Computed values

According to GFN1-xTB (tight binding), WMoS4 (R3m) (remark: doubtful: it relaxed to a cell whose proportions differ from the given one's by over 8%) has a calculated lowest direct bandgap of 1.187 eV. When WMoS4 (alloy, P63/mmc) is measured, the smallest direct gap is 1.85 eV (photoluminescence).

At the HSE03 level, PZT 50/50 (R3m, no. 160) (biaxial ε$_{∥}$ = +1%, (0001) plane) shows a calculated E$_{g}$ of 3.90 eV.

According to LAK, W$_{2}$TaTi (P$\bar{3}$m1, no. 164) (under uniaxial strain of +1% in the [11$\bar{2}$0] direction) has a DOS within ~0.4 eV of E$_{F}$ of 0.969 states/eV per atom, an E$_{strain}$ of 0.811 meV atom⁻¹ and a σ$_{uniaxial}$ (tensile > 0) of 1.728 GPa.

According to r2SCAN, L12 Pt$_{3}$Ti has an avg. Fermi velocity v$_{F}$ of 2.851 10⁵ m/s, a modulus of rigidity (Hill average) of 118.8 GPa, an isotropic Young's modulus in the Voigt–Reuss–Hill (VRH) scheme of 309.1 GPa, a C$_{11}$ of 375.4 GPa, a C$_{12}$ of 201.9 GPa and a C$_{44}$ of 146.6 GPa.

At the PBE level, vanadium mononitride (P6$_{3}$mc, no. 186) (biaxial ε$_{∥}$ = +0.5%, (0001) plane) shows a strain component in the direction normal to (0001) of -0.401 %.

At the r2SCAN level, Hg$_{3}$Cd$_{2}$ZnS$_{3}$Te$_{3}$ (Cm, no. 8) (biaxial ε$_{∥}$ = -0.5%, (001) plane) shows a cell parameter a of 7.532 angstrom, a length of lattice vector b of 13.06 angstrom, a unit-cell parameter c of 7.534 angstrom, a crystallographic density D$_{x}$ of 6.513 g cm⁻³, an average nearest-neighbor distance ⟨d$_{NN}$⟩ of 2.537 angstrom and a smallest first-neighbour distance of tellurium of 2.610 angstrom.

At the LDA level, Ga3Al3Sb3Bi2As (Cm) (at 3 GPa) (remark: doubtful) shows an electron effective mass m* of 0.15 mₑ.

At the r2SCAN level, copper(II) oxide (P4$_{2}$/mmc, no. 131) (+1.5% equibiaxial strain in (001), other strain components zero) shows a DOS within ~0.2 eV of E$_{F}$ of 0.541 states/eV per atom and an avg. Fermi velocity v$_{F}$ of 3.035 10⁵ m/s.

According to PET-OMat-S (machine-learned potential), Pb$_{2}$CGe (P3m1, no. 156) (remark: without LO-TO splitting) has a highest optical phonon frequency at Γ of 426 cm⁻¹.

According to PBE, Ba (Im-3m) has a ν$_{VRH}$ of 0.232, a polycrystalline longitudinal sound velocity of 2.146 km/s, a S-wave velocity of the polycrystalline material of 1.267 km/s and a Debye temperature from elastic wave velocities of 104.8 K. As measured, it has a Poisson's ratio of 0.28 (bcc, polycrystal, derived from measured elastic moduli), a longitudinal speed of sound of 2080 m/s (bcc, 293 K), a transverse speed of sound of 1.28 km/s and a Debye temperature of 110 K (approximate value).

According to r2SCAN, PdPbS$_{2}$ (Imma, no. 74) (under an applied pressure of 8 GPa) has a first-shell Pd bond distance (max.) of 2.311 angstrom and a relative change in volume ΔV/V$_{0}$ of -13.17 %.

At the LDA level, ZrHfSr$_{2}$O$_{6}$ (I4/m, no. 87) shows an electron effective mass m* of 0.67 mₑ.

At the PW91 level, BiAgLaSb (P4/nmm, no. 129) shows a cell volume per atom of 27.9 A^3/atom.

According to PBEsol, Hf$_{3}$Sc$_{2}$C$_{4}$P (R3m, no. 160) has a cell volume per atom of 13.3 A^3/atom.

According to PBE, CuAl7 (R-3m) has a DOS within ~0.2 eV of E$_{F}$ of 0.373 states/eV per atom.

At the PBE level, CoIrRu$_{2}$ (P3m1, no. 156) (biaxial ε$_{∥}$ = +1%, (0001) plane) shows a cell parameter a of 2.732 angstrom, a unit-cell parameter c of 25.19 angstrom, a crystallographic density D$_{x}$ of 13.87 g cm⁻³, an average nearest-neighbor distance ⟨d$_{NN}$⟩ of 2.600 angstrom, a smallest first-neighbour distance of ruthenium of 2.562 angstrom and a first-shell Ru bond distance (max.) of 2.732 angstrom.